Computed values

r²SCAN gives rock-salt CaO (space group Fm-3m) a V/N of 13.8 Å^3/atom. When it is measured, the volume is 13.92 Å³/atom (298 K, diffraction).

GGA-PBEsol gives LiNCO (space group R-3) a reciprocal of the direction-averaged inverse hole effective mass of 2.839 m₀.